First-principles data

Formula	Symmetry	experiment	Method	Result
Sr2SnS3F2	Pnma	a = 5.936, b = 18.842, c = 5.949 Å (diffraction, on the paper's own axes)	r²SCAN+D4	a-axis length 5.942 Å; b 18.856 Å; unit-cell parameter c 5.942 Å
Bi2MoO6	P21/c	-	r2SCAN meta-GGA	static k value 30